DFT results

Within SevenNet-0 (machine-learned potential), V6SnGe (space group Pm-3) is found to have a bulk modulus of 163 GPa.
hexagonal NbB2 (niobium diboride) (space group P6/mmm) (lattice parameters set to WB2 values) was studied in GGA-PBEsol, where its bulk modulus equals 361 GPa.
rhombohedral Co3Sn2AgIn2 (space group R3m) was studied in PET-OMat-S (machine-learned potential), where its bulk modulus equals 69 GPa.
BiAsTe (space group Pnma) was studied in vdW-DF2, where its bulk modulus equals 16 GPa.
Hf3ZrO2Te2 (space group P3m1) (on the lattice of Hf3ZrC2Te2) was studied in GGA-PBEsol, where its bulk modulus equals 129 GPa.
Within GGA-PBEsol, orthorhombic TiCo (space group Pnma) is found to have a bulk modulus of 174 GPa. In experiments on TiCo (Pm-3m), the bulk modulus is 154 GPa.
Within PET-MAD-S 1.6 (machine-learned potential), Ta4B3P (space group R-3m) is found to have a bulk modulus of 219 GPa.
Within EAM (force field), MoAu3 (space group R-3m) is found to have a bulk modulus of 151 GPa.